First-principles data

Task: estimate the PBEsol result for Pt2Cu3 [P-3m1].
Answer: average DOS within approximately ±0.2 eV of the Fermi level 0.929 states/eV per atom

Q: What does PBE give for YLuP2O8 [I-4m2] (remark: doubtful: it includes the strain energy of another functional's geometry)?
A: The excess enthalpy over a mechanical mixture of I41/amd LuPO4 and I41/amd YPO4 is 1.802 meV/atom.

Task: estimate the r²SCAN result for β-La (+2% biaxial strain in the (001) plane, other dimensions held).
Answer: average DOS within approximately ±0.2 eV of the Fermi level 1.867 states/eV per atom, mean magnitude of the group velocity on the Fermi surface 4.154 10⁵ m/s, orientationally averaged unscreened plasma frequency 5.186 eV, ωp (basal plane) 5.191 eV, unscreened plasma frequency along c 5.177 eV and ρ × λ (directional average) 8.397 10⁻¹⁶ Ω m²

Q: What does GW (G₀W₀@LDA) give for rocksalt SrTe?
A: The calculated minimum direct band gap is 3.479 eV.
Measurements on SrTe (Fm-3m) find a smallest direct gap of 3.6 eV (optical spectroscopy).

Q: What does PBEsol give for rhombohedral GeTe (-1% biaxial strain in the (0001) plane)?
A: The modulus of rigidity (Hill average) is 35.29 GPa, the E_Hill is 84.29 GPa, the single-crystal elastic constant C11 is 111.5 GPa, the single-crystal elastic constant C12 is 21.45 GPa and the single-crystal elastic constant C13 is 27.03 GPa.
Experiment gives unstrained GeTe (R3m) a shear modulus of 23.4 GPa (ultrasonic pulse-echo time of flight) and a Young's modulus of 50.9 GPa (resonant ultrasound spectroscopy at room temperature).

Q: What does PBE give for SrAg [P4/mmm] (remark: doubtful: the cell and its end members may not have kept one structure)?
A: The mixing energy relative to Sr and Ag in the Fm-3m structure is -274.0 meV/atom.

Q: What does r2SCAN+rVV10 give for face-centered cubic Pb (at 2 GPa)?
A: The mean atomic volume is 29.3 Å³ per atom.
Experiment gives Pb (Fm-3m) at ambient pressure a volume of 30.33 Å³/atom (diffraction).

Task: estimate the PBEsol result for delafossite CuGaO2 (remark: doubtful).
Answer: phonon thermal conductivity along the c-axis at 300 K 41.46 W/m-K

Q: What does PBEsol give for ZnOsO4 [P2/c]?
A: The bulk modulus B is 155 GPa.

Task: estimate the PBEsol result for CrB-type NiB (at 6 GPa).
Answer: room-temperature resistivity 9.4 μΩ cm
Experimentally, NiB (Cmcm) at ambient pressure has a resistivity of 50 μΩ cm (298 K).

Q: What does PBEsol give for ZrHfCN [P4/mmm] (on the lattice of TiHfCN)?
A: The average DOS within approximately ±0.2 eV of the Fermi level is 0.218 states/eV per atom, the mean magnitude of the group velocity on the Fermi surface is 8.850 10⁵ m/s, the orientationally averaged unscreened plasma frequency is 6.636 eV, the ωp (basal plane) is 6.517 eV, the unscreened plasma frequency along c is 6.867 eV and the ρ × λ (directional average) is 10.46 10⁻¹⁶ Ω m².

Q: What does PET-OMAD-S (machine-learned potential) give for Al2PN [P-4m2]?
A: The polycrystalline transverse sound velocity is 4.857 km/s and the Debye temperature from elastic constants is 656.0 K.

Task: estimate the PBE result for NaLiN2O6 [R-3].
Answer: modulus of rigidity (Hill average) 16.83 GPa, E_Hill 42.87 GPa, maximum zone-centre phonon frequency ω_max of the modelled cell 1354 1/cm, excess enthalpy over a mechanical mixture of R-3c NaNO3 and R-3c LiNO3 0.853 meV/atom, Poisson's ratio (Voigt–Reuss–Hill average) 0.274 and aggregate compressional wave velocity VP 4.940 km/s

Task: estimate the EAM (force field) result for TaMo2 [P-3m1].
Answer: single-crystal elastic constant C44 99.26 GPa, Poisson's ratio (Voigt–Reuss–Hill average) 0.315, aggregate compressional wave velocity VP 5.498 km/s, polycrystalline transverse sound velocity 2.856 km/s and Debye temperature from elastic constants 375.4 K

Q: What does PBEsol on HSE06 bands + SOC give for wurtzite GaN [P6_3mc] (-2% biaxial strain in the (0001) plane)?
A: The 300 K electron mobility averaged over x, y and z is 1549 cm²/(V s), the electron mobility at 300 K averaged over directions in the strained plane is 1532 cm²/(V s), the μe,⊥(300 K) along the strain-plane normal is 1582 cm²/(V s), the p-type carrier mobility at 300 K (orientational average) is 74.03 cm²/(V s), the μp (∥ strained plane, avg., 300 K) is 86.47 cm²/(V s) and the μh (300 K, perpendicular to the strained plane) is 49.16 cm²/(V s).
Measurements on GaN (2H, P63mc) find an electron mobility of 900 cm²/(V s) (1e+16 carriers per cm³, 300 K, n-type, donor doping 1e16 cm-3). Measurements on unstrained GaN (wurtzite, P63mc) find a hole mobility of 30 cm²/(V s).

Q: What does PET-OMAD-S (machine-learned potential) give for ordered CaTe0.5S0.5 [P4/mmm]?
A: The bulk modulus B is 47 GPa.